{"formula": "scheelite-type HfSiO4", "sg": "I41/a", "xc": "PBEsol", "ε_s": 15, "experiment": "HfSiO4 (I41/amd): static permittivity = 9.71 (powder, LCR meter at 1 MHz)"}
{"formula": "hexagonal Ba4Nb2O9", "sg": "P6_3/m", "xc": "PBEsol", "ε_s": 19}
{"formula": "tetragonal ordered AgGa0.5Al0.5S2", "sg": "I-4", "xc": "PBEsol", "ε_s": 9}
{"formula": "cubic BaKP", "sg": "F-43m", "xc": "PBEsol", "remark": "doubtful", "ε_s": 11}
{"formula": "orthorhombic Cd5S4Se2Zn", "sg": "Pmm2", "xc": "r2SCAN", "ε_s": 9}
{"formula": "LuSc2AlO6", "sg": "R3", "xc": "r2SCAN", "ε_s": 17}
{"formula": "tetragonal ordered Sc0.25Ga0.5Al0.25N", "sg": "P-4m2", "xc": "PBEsol", "ε_s": 11}
{"formula": "CsCuSe", "sg": "Cmcm", "case": "+2.4% uniaxial strain along [100], other dimensions held", "xc": "r2SCAN", "ε_s": 7}
{"formula": "orthorhombic ordered ZnS0.25Te0.75", "sg": "Pmm2", "xc": "PBEsol", "remark": "doubtful", "ε_s": 11}
{"formula": "cubic O4Y2Zn", "sg": "Fd-3m", "xc": "r2SCAN+D3(BJ)", "ε_s": 16}
{"formula": "monoclinic InLuRb2S4", "sg": "P2/m", "xc": "PBEsol", "ε_s": 14}
{"formula": "scheelite O4ScV", "xc": "r2SCAN", "ε_s": 22}
{"formula": "cubic BCsH4", "sg": "F-43m", "xc": "PBEsol", "ε_s": 5}
{"formula": "Sr3Al2As4", "sg": "C2/c", "case": "+0.75% biaxial strain in the (100) plane", "xc": "PBEsol", "remark": "doubtful", "ε_s": 18}
{"formula": "cubic AsRhTi", "sg": "F-43m", "xc": "PBEsol", "ε_s": 26}
{"formula": "tetragonal CuLiSc2Te4", "sg": "I-42m", "xc": "PBEsol", "ε_s": 10}
{"formula": "tetragonal ordered BeSe0.4Te0.6", "sg": "I-4m2", "xc": "PBEsol", "ε_s": 8}
{"formula": "orthorhombic LaSe3Y", "sg": "Pnma", "xc": "r2SCAN", "ε_s": 20}
{"formula": "tetragonal KN3", "sg": "P4/mmm", "xc": "PBEsol", "ε_s": 6, "experiment": "KN3 (I4/mcm): static permittivity = 6.9"}
{"formula": "monoclinic BrClFr", "sg": "C2/m", "case": "P = 2 GPa", "xc": "PBEsol", "ε_s": 8}
{"formula": "monoclinic GeNa2S3SeZn", "sg": "Cm", "case": "with the lattice vectors of Na2ZnSnSeS3", "xc": "PBEsol", "remark": "doubtful", "ε_s": 8}
{"formula": "monoclinic ordered Mg0.5Cd0.5S", "sg": "C2/m", "xc": "PBEsol", "ε_s": 9}
{"formula": "MgCdPt2O6", "sg": "R3", "case": "on the lattice of MgZnPt2O6", "xc": "r2SCAN", "ε_s": 12}
{"formula": "triclinic O12Pb5Sn3", "sg": "P1", "case": "(001) biaxial strain, ε = +0.5%", "xc": "r2SCAN", "remark": "doubtful", "ε_s": 24}
{"formula": "rhombohedral CaCdSe2", "sg": "R-3m", "xc": "PBEsol", "ε_s": 19}
{"formula": "tetragonal ordered LiAl0.5In0.5Se2", "sg": "I-4", "xc": "r2SCAN", "ε_s": 8}
{"formula": "cubic AgH6MgRh", "sg": "F-43m", "xc": "AM05", "ε_s": 17}
{"formula": "tetragonal LaO8V2Y", "sg": "I-4m2", "case": "P = 6 GPa", "xc": "r2SCAN", "ε_s": 11}
{"formula": "monoclinic O4SbY", "sg": "P2_1/c", "xc": "r2SCAN", "ε_s": 19}
{"formula": "rhombohedral Be2S2Te3Zn3", "sg": "R3m", "xc": "PBEsol", "remark": "doubtful", "ε_s": 11}
{"formula": "Ga2Se3", "sg": "I41md", "case": "-1.2% biaxial strain in the (001) plane", "xc": "r2SCAN", "ε_s": 8}
{"formula": "orthorhombic ordered Sn0.5Ge0.25Si0.25O2", "sg": "Cmmm", "xc": "PBEsol", "ε_s": 14}